Computed values

At the r2SCAN+D3(BJ) level, HfNI (space group P4/nmm, No. 129) (remark: without LO-TO splitting) shows a highest zone-center phonon of 702 cm⁻¹.
According to PET-OMAD-S+D3(BJ) (machine-learned potential), CdTiSO6 (space group P312) (remark: without LO-TO splitting) has a highest zone-center phonon of 747 cm⁻¹.
According to rVV10, ZrAuCl₆ (space group P1̄, No. 2) (under biaxial strain of -3% in the (010) plane) (remark: without LO-TO splitting) has a highest zone-center phonon of 334 cm⁻¹.
At the r2SCAN meta-GGA level, ordered Cd₀.₅Mg₀.₅S (space group R3m, No. 160) (remark: without LO-TO splitting) shows a highest zone-center phonon of 376 cm⁻¹.
At the PBEsol+D3(BJ) level, SrCa3O4 (space group Pm-3m) (+3% biaxial strain in the (001) plane) (remark: without LO-TO splitting) shows a highest zone-center phonon of 432 cm⁻¹.
According to GGA-PBEsol, Mn₂B (space group I4/mcm, No. 140) ((100) biaxial strain, ε∥ = +2%, ε⊥ = 0) (remark: without LO-TO splitting) has a highest zone-center phonon of 601 cm⁻¹.
At the Stillinger-Weber (force field) level, Hg₄SSeTe₂ (space group I4̄2m, No. 121) (remark: without LO-TO splitting) shows a highest zone-center phonon of 324 cm⁻¹.
According to GGA-PBEsol, omega-Nb (space group P6/mmm) (+3% uniaxial strain along [1-100], other dimensions held) (remark: without LO-TO splitting) has a highest zone-center phonon of 187 cm⁻¹.
At the GGA-PBEsol level, YCuMnGe2 (space group I-4m2) (+0.75% uniaxial strain along [110]) (remark: without LO-TO splitting) shows a highest zone-center phonon of 270 cm⁻¹.
According to PET-MAD-S 1.6 (machine-learned potential), V3Cu2 (space group I4/mmm) (at 3 GPa) (remark: without LO-TO splitting) has a highest zone-center phonon of 325 cm⁻¹.
At the r2SCAN+rVV10 level, SnO (space group Pca2₁, No. 29) (pressurized to 4 GPa) (remark: doubtful: the cell's symmetry or starting geometry may have kept it from a lower structure; without LO-TO splitting) shows a highest zone-center phonon of 491 cm⁻¹.
At the PET-OMat-S+D3(BJ) (machine-learned potential) level, InBr₂I (space group P1̄, No. 2) (pressurized to 2 GPa) (remark: without LO-TO splitting) shows a highest zone-center phonon of 243 cm⁻¹.
At the GGA-PBEsol level, Pd₅AuIn₂ (space group I4/mmm, No. 139) (remark: without LO-TO splitting) shows a highest zone-center phonon of 203 cm⁻¹.
At the PET-OMat-S (machine-learned potential) level, Rb2LiBi (space group Cmcm) (remark: without LO-TO splitting) shows a highest zone-center phonon of 392 cm⁻¹.
At the HSE06 hybrid DFT level, HfMn₃P₂ (space group I4mm, No. 107) (remark: doubtful; without LO-TO splitting) shows a highest zone-center phonon of 356 cm⁻¹.
According to r2SCAN+D3(BJ), Si₂Sb₂TeSe₅ (space group P1, No. 1) (remark: without LO-TO splitting) has a highest zone-center phonon of 536 cm⁻¹.
According to GFN1-xTB (tight binding), SC16 GaAs (remark: without LO-TO splitting) has a highest zone-center phonon of 231 cm⁻¹. Experiment gives GaAs (F-43m) a highest zone-centre phonon of 269.1 cm⁻¹ (polycrystal, 295 K, micro-Raman).
According to PET-OMat-S (machine-learned potential), KCdP (space group P6̄m2, No. 187) (remark: without LO-TO splitting) has a highest zone-center phonon of 260 cm⁻¹.
According to PET-OMAD-S (machine-learned potential), AuAgS4 (space group P2/c) (remark: without LO-TO splitting) has a highest zone-center phonon of 458 cm⁻¹.
At the DFT-LDA level, Sc₂InYN₄ (space group Cmmm, No. 65) (remark: without LO-TO splitting) shows a highest zone-center phonon of 639 cm⁻¹.
According to SevenNet-l3i5 (machine-learned potential), SrCu₂ (space group Fd3̄m, No. 227) (remark: without LO-TO splitting) has a highest zone-center phonon of 137 cm⁻¹.
At the PET-OMAD-S (machine-learned potential) level, In₂GaAlP₄ (space group Pm, No. 6) (ε_[010] = -2%, uniaxial) (remark: without LO-TO splitting) shows a highest zone-center phonon of 412 cm⁻¹.
At the GGA-PBEsol level, VNbRh6 (space group P4/mmm) (remark: without LO-TO splitting) shows a highest zone-center phonon of 260 cm⁻¹.
At the SevenNet-l3i5 (machine-learned potential) level, Nb2WAl3 (space group R-3m) (remark: without LO-TO splitting) shows a highest zone-center phonon of 599 cm⁻¹.
At the GGA-PBEsol level, Zr₄C₂SbP (space group P6̄m2, No. 187) (remark: without LO-TO splitting) shows a highest zone-center phonon of 529 cm⁻¹.
According to DFT-LDA, CaMg2Sb2 (space group P-3m1) (remark: without LO-TO splitting) has a highest zone-center phonon of 249 cm⁻¹.
At the GGA-PBEsol level, PdNi₂InSb (space group P3m1, No. 156) (pressurized to 5 GPa) (remark: without LO-TO splitting) shows a highest zone-center phonon of 291 cm⁻¹.
According to SG4, YP₅ (space group P2₁/m, No. 11) (ε_[010] = +1.6%, uniaxial) (remark: without LO-TO splitting) has a highest zone-center phonon of 491 cm⁻¹.
At the r2SCAN meta-GGA level, Mg₂Cd₂HgTe₅ (space group R3m, No. 160) (remark: without LO-TO splitting) shows a highest zone-center phonon of 272 cm⁻¹.
At the SevenNet-0 (machine-learned potential) level, NiCu₂In₄ (space group R3̄m, No. 166) (cell parameters taken from NiAu₂In₄) (remark: without LO-TO splitting) shows a highest zone-center phonon of 177 cm⁻¹.
According to r2SCAN meta-GGA, chalcopyrite MgSiN₂ (ε_[110] = +3%, uniaxial) (remark: without LO-TO splitting) has a highest zone-center phonon of 882 cm⁻¹. Measurements on unstrained MgSiN2 (wurtzite-derived orthorhombic, Pna21) find a highest zone-centre phonon of 1026 cm⁻¹ (powder, Raman).
At the HSE06 hybrid DFT level, rock-salt TiC (space group Fm3̄m, No. 225) (ε_[001] = +0.75%, uniaxial) (remark: without LO-TO splitting) shows a highest zone-center phonon of 532 cm⁻¹.